Simulation summary

vdW-DF3-opt2 gives Mg3CdTe3S [R3m] a V/N of 31.1 Å³ per atom.
DFT-HSE06 predicts that SrCa$_2$Tl$_2$As$_4$ [C2/m, monoclinic] has a ΔE$_f$ of -0.72 eV atom⁻¹.
optB88-vdW predicts that Sn$_2$S$_2$SeTe [P1, triclinic] has a DOS within ~0.4 eV of E$_F$ of 0.236 states/eV per atom.
DFT-HSE06 predicts that NbTi$_3$C$_2$N$_2$ [I4/mmm, tetragonal] has a V/N of 9.9 Å³ per atom.
DFT-r2SCAN predicts that Mg2BiSbO6 [R-3] has a calculated E$_g$ of 3.15 eV.
DFT-r2SCAN predicts that Hg$_2$SeTe [P3m1, trigonal] (+1.5% axial strain in the [1-100] direction) (remark: without LO-TO splitting) has a highest optical phonon frequency at Γ of 167 cm^-1.
DFT-r2SCAN gives NaK2AlF6 [Fm-3m] (remark: without LO-TO splitting) a highest optical phonon frequency at Γ of 590 cm^-1. Experimentally, it has a highest zone-centre phonon of 590 cm⁻¹ (infrared band).
r2SCAN+SOC gives TlCu2NbS4 [Ama2] a ΔE$_f$ of -0.75 eV atom⁻¹.
rVV10 predicts that HgGaBr$_4$ [P-1, triclinic] has a B$_0$ of 15 GPa.
r2SCAN+D4 predicts that CsKRb$_2$Na$_4$Te$_4$ [I4mm, tetragonal] has a calculated smallest direct gap of 2.616 eV.
DFT-HSE06 gives ZrCu5 [P6/mmm] a calculated E$_g$ of 0.00 eV.
DFT-PBEsol gives TaPtTl [F-43m, cubic] a ν (Hill average) of 0.349, a longitudinal wave velocity of the polycrystalline aggregate of 3.962 km/s, a S-wave velocity of the polycrystalline material of 1.909 km/s and a Debye characteristic temperature from elastic data of 234.2 K.
DFT-PBEsol predicts that Re$_3$Si$_4$ [I4/mmm, tetragonal] (at 16 gigapascals) has a V/N of 12.3 Å³ per atom.
GW (G0W0@HSE06) gives Cu$_2$Ga$_2$Se$_3$S [C2, monoclinic] (at 3 gigapascals) a calculated smallest direct gap of 1.708 eV. Experimentally, CuGaS0.5Se1.5 (alloy, I-42d) at ambient pressure has an optical gap of 1.67 eV (absorption).
r2SCAN+D3(BJ)-ATM predicts that Lu$_3$O$_4$Br [P4/mmm, tetragonal] has a ΔE$_f$ of -3.49 eV atom⁻¹.
DFT-r2SCAN gives TaNb7Pt4 [I4mm] a V/N of 17.2 Å³ per atom.